Compound  Space group  System  experimental value  Functional  Remark  Result
cubic titanium dioxide  #225  -  -  GGA-PBE  -  lowest optical phonon at the zone centre (negative if imaginary) -89.98 cm⁻¹
FeB-type HfSi  Pnma  -3% biaxial strain in the (001) plane  -  GGA-PBEsol  -  density of states within about 0.2 eV of the Fermi level 0.252 states/eV per atom
FeNiB2  Imma  -  -  GGA-PBEsol  -  density of states within about 0.4 eV of the Fermi level 0.500 states/eV per atom; spin polarisation near the Fermi level -34.28 %; largest spin moment on one atom 0.794 μB; energy relative to the I-4m2 order -9.665 meV/atom
NdCrTeO6  #163  -  -  PBE+U  -  volume 13.4 Å³ per atom
CdGeI6  -  sheet, +0.8% biaxial strain in its plane  -  GGA-PBE  -  energy relative to the unstrained cell 0.129 meV/atom; mean in-plane stress, positive in tension 0.148 N/m
ZrAl3-type Pd3Tl  -  +1.5% biaxial strain in the (110) plane  -  PET-OMAD-S (machine-learned potential)  -  energy relative to the unstrained cell 4.121 meV/atom; mean in-plane stress, positive in tension 2.752 GPa
MgBe2N2  P-3m1  -  volume = 7.70 Å³/atom (diffraction)  r²SCAN+D4  -  volume 7.5 Å³ per atom
TaVS5  #107  at 1 GPa  -  optB88-vdW  -  density of states within about 0.2 eV of the Fermi level 0.599 states/eV per atom
aluminum nitride (AlN)  -  -1.6% uniaxial strain along [0001]  -  LDA  -  electron effective mass 0.32 electron masses
Fe2In  Cmmm  on the lattice of Fe2Al  -  GGA-PBEsol  -  magnetic moment 0.00 μB per atom
PtFe  Pm-3m  -  PtFe (P4/mmm): volume = 13.70 Å³/atom (diffraction)  GGA-PBE  not the ground state  volume 14.3 Å³ per atom
RuCoIr  #156  -  -  GGA-PBEsol  not the ground state  theoretical band gap 0.00 eV
cubic dititanium carbide  -  -  -  r²SCAN  -  volume 13.3 Å³ per atom
cubic calcium stannate  -  -  a = 3.945 Å (diffraction); CaSnO3 (perovskite type, Pnma): density = 5.572 g/cm³ (X-ray cell volume)  GGA-PBE  -  density 5.122 g/cm³; mean distance to the nearest neighbour 2.199 Å; lattice constant a 4.062 Å; mean distance from the Sn site to its 6 nearest neighbours 2.031 Å
GeC3  #115  -  -  GGA-PBE  -  elastic Debye temperature 1050 K
La3MnSnO8  #63  -  -  PBE+U  -  volume 15.9 Å³ per atom
ScYAlN3  #44  -  -  r²SCAN+rVV10  doubtful  electron effective mass 0.32 electron masses
Hf2ZrTi2N5  R-3m  -0.75% uniaxial strain along [0001]  -  GGA-PBE  -  mean transverse strain 0.220 %
AlCu  #221  -  AlCu (η2, C2/m): formation enthalpy = -39.9 kJ/mol  PET-MAD-S 1.6 (machine-learned potential)  -  formation energy -0.18 eV per atom
Ti2Pt2GeSi  #160  +2% biaxial strain in the (11-20) plane, other dimensions held  -  PBE0  -  theoretical band gap 2.23 eV
MnFe2CuGe2  P3m1  -  -  MACE-MPA-0 (machine-learned potential)  -  formation energy -0.04 eV per atom
Pb2ZrNbO6  #107  -  -  PW91  doubtful: it includes the strain energy of another functional's geometry  formation energy -2.29 eV per atom
ZrTi2SnS8  -  sheet, +4% biaxial strain in its plane  -  PET-MAD-S 1.6 (machine-learned potential)  -  energy relative to the unstrained cell 29.59 meV/atom; mean in-plane stress, positive in tension 3.024 N/m
Ge3Sn  #160  -  -  LAK  -  theoretical band gap 0.00 eV